* palladium monotelluride (PdTe) (Fm-3m): HSE06 hybrid DFT calculated band gap 0.00 eV [lab value: PdTe (P63/mmc): band gap 0 eV (a metal, no gap)]
* ZrRhGa₄ (Cmcm): r2SCAN meta-GGA resistivity times mean free path along worst axis 32.2 ×10⁻¹⁶ Ω m²
* Ti₃NiRhIrGa₃ (P-6): r2SCAN meta-GGA resistivity times mean free path along worst axis 147 ×10⁻¹⁶ Ω m²
* Pr₂Zn₅Sn (Cmcm): r2SCAN meta-GGA (remark: metallic, and in good metals electrons carry most of the heat) bulk over shear modulus 1.57, longitudinal sound speed 4.39 km/s, transverse sound speed 2.58 km/s, mean sound speed 2.86 km/s, Debye temperature 309 K, minimum lattice thermal conductivity 0.70 W/(m K)
* C₂₆H₂₄CoN₁₀O₄S₄ (P-1): r2SCAN+rVV10 nearest neighbours (O–H) 0.97 Å, nearest neighbours (C–H) 1.08 Å, nearest neighbours (C–N) 1.18 Å, nearest neighbours (C–C) 1.38 Å, nearest neighbours (C–S) 1.63 Å, nearest neighbours (Co–N) 2.03 Å
* Fe₂CoRhP₂ (Pmc2₁): r2SCAN meta-GGA formation energy -0.46 eV/atom
* Ra₂H₂S (P-3m1): r2SCAN+rVV10 field gradient Vzz (Ra) -2.78 ×10²¹ V/m², field gradient's asymmetry (Ra) 0.00, field gradient Vzz (H) 0.00 ×10²¹ V/m², field gradient Vzz (S) 0.104 ×10²¹ V/m², field gradient's asymmetry (S) 0.00, quadrupole coupling size (S) 0.175 MHz
* Nb₅Rh₄Ir (P4/mmm): r2SCAN meta-GGA permittivity at 633 nm (ε1) 5.2, permittivity at 633 nm (ε2) 34